Formula & Symmetry & System & Method & Result & expt. \\
\hline
NiO (nickel(II) oxide) & P4_2/mmc & - & PBE0 & calculated energy gap 3.07 eV & NiO (rocksalt, Fm-3m): band gap = 3.8 eV (reflectance) \\
LaPbAlTiO6 & F-43m & - & PBE & V/N 11.8 Å^3/atom & - \\
Na2NbAsO6 & R32 & - & revPBE & E_form -1.55 eV per atom & - \\
ordered In0.5Al0.5Sb & P-4m2 & (001) plane strained biaxially by -2.25% & PBE & calculated smallest direct gap 0.327 eV & - \\